Within HSE06, the (010) face of monoclinic potassium thallium oxide (KTlO) in No. 12 (3.6 Å slab) is found to have a theoretical band gap of 2.5 eV.
Within PBEsol, the (100) face of tetragonal palladium tin germanide (Pd₇SnGe₂) in No. 139 (8.0 Å slab) is found to have a theoretical band gap of 0.0 eV.
The (112̄0) face of trigonal molybdenum manganese aluminum carbide (Mo₃MnAl₂C₂) in No. 156 (7.4 Å slab) was studied in HSE06, where its theoretical band gap equals 0.0 eV.
Within HSE06, a (001)-oriented pyrite-type SiN₂ surface (8.9 Å slab) is found to have a theoretical band gap of 4.8 eV.
The (110) face of tetragonal W₄Mo₅ intermetallic in No. 139 (13.3 Å slab) was studied in vdW-DF-C09, where its theoretical band gap equals 0.0 eV.
As measured, Cu2ZnGeS2Se2 (alloy, I-4) has a band gap of 1.69 eV (film, external quantum efficiency edge). The (110) surface of Cu2ZnGeS2Se2 in Pmn21 (10.0 Å film) was studied in rSCAN, where its theoretical band gap equals 1.3 eV.
A sheet of Pd2GeO6 in C2/m (1 layer) was studied in HSE06+D3(BJ), where its theoretical band gap equals 3.3 eV.
triclinic zirconium tin selenide (ZrSnSe₄) in No. 2 was studied in r2SCAN, where its theoretical band gap equals 0.0 eV.
A sheet of HfSnPtS6 in P312 (1 layer) was studied in rVV10, where its theoretical band gap equals 1.5 eV.
Within HSE06, hexagonal CaIn₂Bi₂ intermetallic in No. 194 is found to have a theoretical band gap of 0.0 eV.
Within PBEsol, the (111) face of cubic VCr intermetallic in No. 227 (16.6 Å slab) is found to have a theoretical band gap of 0.0 eV.
The (010) face of orthorhombic zirconium palladium silicide (ZrPd₂Si₂) in No. 36 (22.4 Å slab) was studied in GAM, where its theoretical band gap equals 0.0 eV.